Calculated properties

ScIn3Al3N7 (Cm) was studied in MACE-MPA-0 (machine-learned potential), where its ΔHf equals -0.78 eV atom⁻¹.

A (110) film of Cs2TlVF6 (about 13 Å thick, with Cl for the outermost F) was studied in HSE06, where its EA equals 3.53 eV.

Ir_Co in MoRu10Co (R-3) (1 in 4) was studied in PBEsol, where its DOS within ~0.4 eV of EF equals 1.079 states/eV per atom.

Hf_La in LiLa2FeO6 (R-3) (1 in 8) was studied in PBEsol (remark: not the ground state), where its substitution energy equals 0.31 eV.

Within rev-vdW-DF2, HfBiTe (R-3m) is found to have a computed Eg of 0.00 eV.

Ti2Pt2S5O3 (Cm) was studied in HSE06, where its DOS within ~0.4 eV of EF equals 0.060 states/eV per atom.

Within PBEsol, GeSc2Te4 (I-4) is found to have a ΔHf of -0.58 eV atom⁻¹.

Within r2SCAN+D3(BJ)-ATM, Ba2RuO2Se2 (010) (C2/m) (10.0 Å film) (remark: doubtful: it includes the strain energy of another functional's geometry) is found to have a surface energy σ of 0.83 J m-2.

Within optB86b-vdW, V_Cd^{0} (next to 2 S and 2 Te) in Cd4S3Te (P-4m2) (32-atom cell) (remark: doubtful: the moment doesn't fit the electron count, so bands are partly filled on this k-mesh) is found to have a computed largest energy gap near the Fermi level of 0.565 eV and a computed HOMO-LUMO gap of 0.000 eV.

gamma-Si3N4 (Fd-3m) was studied in HSE06, where its unit-cell edge length a equals 7.711 Å, its volumetric mass density equals 4.064 g cm⁻³, its average nearest-neighbour interatomic distance equals 1.799 Å and its average distance from Si to its 4 nearest neighbors equals 1.838 Å. Measurements on it find a = 7.738 Å (cubic spinel (gamma), powder, quoted from earlier experiment) and a density of 4 g/cm³ (cubic spinel, X-ray density, X-ray diffraction).

Within HSE12, a neutral O interstitial in Ti2SbS (R3m) (52-atom cell) is found to have a DOS within ~0.4 eV of EF of 0.462 states/eV per atom.

Within LDA, V_Al^{0} (site 4 of 5) in InAl5N5As (P3m1) (36-atom cell) is found to have a DOS within ~0.4 eV of EF of 0.084 states/eV per atom.

Within HSE06, Na2LaSbTeS3 (Pm) (remark: doubtful: the cell and its end members may not have kept one structure) is found to have an energy of mixing ΔE_mix (reference states: Na2LaSbTe4 and Na2LaSbS4, both in space group P2/m) of 1.387 meV per atom.

Within HSE06, the (100) surface of Sr3AsBi (Pmmn) (9.6 Å film) is found to have a surface energy σ of 0.68 J m-2.

Ti2Ru3Ni2Al3 (110) (P4mm) (4.3 Å film) was studied in PBEsol+DMFT, where its computed Eg equals 0.00 eV.

V_Pd^{0} in Mg6IrPd2 (P-3m1) (36-atom cell) was studied in r²SCAN, where its mean radial shift ⟨Δr⟩ of the defect's first neighbours (negative if inward) equals -0.002 Å and its largest displacement of a host atom equals 0.245 Å.